First-principles data

Q: What does PET-OMat-S (machine-learned potential) give for WGeSi (P4/mmm, tetragonal)?
A: The E<sub>form</sub> is -0.10 eV atom⁻¹.

Task: estimate the PBE0@PBE result for the (1 0 0) surface plane of theta-Al<sub>2</sub>O<sub>3</sub> (slab thickness = 5.8 Å).
Answer: E<sub>vac</sub> − E<sub>VBM</sub> 8.76 eV

Q: What does GGA-PBEsol give for a (001) slab of CdIn<sub>2</sub> (approx. thickness: 8 Å, orientation: {111} (parent cubic basis))?
A: The work function Φ is 4.11 eV.

Q: What does SCAN give for the (001) surface of rock-salt SnSe (Fm-3m) (15.0 Å film)?
A: The E<sub>vac</sub> − E<sub>VBM</sub> is 4.02 eV.
When SnSe (orthorhombic (GeS-type, Pnma)) is measured, the ionisation energy is 4.92 eV ((100) face, XPS secondary cut-off).